Simulation summary

Q: What does DFT-PBE give for Pt₁₀AuAlP₂ (Pmmm) (under biaxial strain of +1.5% in the (001) plane)?
A: The strain energy is 3.806 meV/atom and the mean in-plane stress σ∥ (positive = tensile) is 2.413 GPa.

Task: estimate the DFT-PBEsol result for NiAl3 (C2/m).
Answer: electronic DOS in a window of about ±0.2 eV centered on the Fermi energy 0.465 states/eV per atom

Task: estimate the BLYP result for MoReS4 (P-3m1).
Answer: electronic DOS in a window of about ±0.4 eV centered on the Fermi energy 0.456 states/eV per atom

Q: What does MACE-MPA-0 (machine-learned potential) give for TaMo₅N₆ (P3m1)?
A: The arithmetic mean of the Voigt and Reuss shear moduli is 33.16 GPa, the VRH Young's modulus is 94.65 GPa, the c11 is 271.7 GPa, the c12 is 187.8 GPa, the c13 is 164.4 GPa and the c33 is 379.5 GPa.

Task: estimate the DFT (r2SCAN) result for RhIrO₄ (Cmmm) (remark: doubtful: it includes the strain energy of another functional's geometry).
Answer: heat of formation -0.98 eV atom⁻¹

Q: What does DFT (r2SCAN) give for Rb₂Co₃SnF₁₂ (R3̄m)?
A: The magnetic moment is 0.50 μB/atom.

Task: estimate the hybrid DFT (HSE06) result for RbHClF (Ima2) (cell parameters taken from CsHClF).
Answer: theoretical Eg 6.21 eV

Q: What does DFT (r2SCAN) give for TaVMoC2 (R3m) (+3% uniaxial strain along [1-100])?
A: The avg. transverse strain εT is -0.736 %.

Q: What does DFT-PBE give for Cu₃In₂AlO₆ (C2/m) (+1.5% uniaxial strain parallel to [001])?
A: The strain energy is 0.777 meV/atom and the uniaxial stress (tension positive) is 1.440 GPa.

Q: What does revPBE+D3(BJ) give for MgCdZn₂S₄ (Pm) (under biaxial strain of +3% in the (001) plane)?
A: The theoretical lowest direct band-gap energy E_dir is 1.803 eV.

Q: What does DFT (r2SCAN) give for LaYSc₂O₆ (Cm) (+2.25% [100] uniaxial strain, lateral dimensions fixed)?
A: The electron effective mass m* is 1.46 m₀.

Q: What does rigid-ion Morse (force field) give for ordered Sn₀.₅Si₀.₅O₂ (Cmmm) (under biaxial strain of +0.75% in the (001) plane)?
A: The cell volume per atom is 10.2 A^3/atom.

Q: What does DFT (r2SCAN) give for W (tungsten)?
A: The cell volume per atom is 15.7 A^3/atom.
Experiment gives W (Im-3m) a volume of 15.85 Å³/atom (diffraction).

Q: What does DFT-PBEsol give for TeO2 (P42/mnm) (remark: doubtful)?
A: The cell volume per atom is 14.4 A^3/atom.
In the lab, TeO2 (P42/mnm) shows a volume of 14.50 Å³/atom (diffraction).

Task: estimate the PET-OMat-S+D3(BJ) (machine-learned potential) result for BaAg₂GeS₄ (I4̄2m) (under biaxial strain of +1% in the (001) plane).
Answer: cell volume per atom 23.3 A^3/atom
Experiment gives unstrained BaAg2GeS4 (I-42m) a volume of 23.36 Å³/atom (diffraction).

Q: What does HSEsol give for TiO₂ (titania) (P3₁21)?
A: The theoretical Eg is 4.83 eV.
When TiO2 (I41/amd) is measured, the optical gap is 3.2 eV (the edge, not the first allowed direct transition, at room temperature, by optical absorption).